Simulation summary

Crystal  Symmetry  System  Theory  Remark  Volume [A^3/atom]  experiment
V2H (divanadium hydride)  C222, orthorhombic  -  GGA-PBE  -  9.9  -
MoReTe4  P-6m2, hexagonal  at 2 GPa  DFT-LDA  -  23.1  -
Mn3Ir  P63/mmc  +1.6% biaxial strain in the (10-10) plane  GGA-PBE  -  11.9  -
MgZnGaAl3O8  R3m  -  GGA-PBEsol  -  9.7  -
PdNiSi2  Pmm2  -2.25% uniaxial strain along [001]  GGA-PBE  -  13.1  -
ZrSe2 (zirconium diselenide)  Fm-3m, cubic  -  SevenNet-l3i5 (machine-learned potential)  -  24.4  -
ordered Ta0.375Nb0.625N  P3m1, trigonal  +3% biaxial strain in the (0001) plane  GGA-PBEsol  -  11.2  -
RuV3O8  Cmmm  -  PET-OMat-S (machine-learned potential)  doubtful: it relaxed to a cell whose proportions differ from the given one's by over 8%  10.4  -
Mg2CeCu9  P63/mmc  -  MACE-MPA-0 (machine-learned potential)  -  15.0  -
TaNbP2  P-6m2  at 8 GPa  r²SCAN  -  15.3  -
protoenstatite (magnesium metasilicate)  -  -1.2% biaxial strain in the (001) plane  PET-OMAD-S+D3(BJ) (machine-learned potential)  -  10.4  unstrained MgSiO3 (Pbcn): volume = 10.75 Å³/atom (diffraction)
ErZr2V3B5  P63/mmc  -  GGA-PBE  -  14.2  -
SrPbZrTiO6  Pmm2, orthorhombic  -  MACE-MPA-0 (machine-learned potential)  -  14.0  -
Ge2SiC  P3m1, trigonal  at 0.5 GPa  rev-vdW-DF2  -  16.4  -
Mg2Ag3In3  P-6m2  +1.2% biaxial strain in the (0001) plane  PET-OMat-S (machine-learned potential)  -  21.3  -
Sr2TiZrO6  P4/mmm, tetragonal  -  MACE-MPA-0 (machine-learned potential)  -  13.6  -
CuGaTe2  R-3m  -  PET-MAD-S 1.6 (machine-learned potential)  -  22.7  -
ordered Ge0.75Si0.25O2  R-3, rhombohedral  -1.2% biaxial strain in the (0001) plane  SevenNet-l3i5 (machine-learned potential)  -  8.5  -
ZnCd2WN4  Pc  -  SevenNet-0 (machine-learned potential)  -  14.8  -
LuAu2In  Fm-3m  -  r²SCAN  -  20.2  volume = 19.84 Å³/atom (diffraction)
SnP (tin monophosphide)  F-43m, cubic  -  GGA-PBEsol  -  28.6  -
GaAl2P2As  P3m1, trigonal  -  PET-OMAD-S (machine-learned potential)  -  21.1  -
WMo2  Fmmm, orthorhombic  -  GGA-PBE  -  15.9  -
hcp Zn  P63/mmc  -  DFT-LDA  -  13.6  volume = 15.21 Å³/atom (diffraction)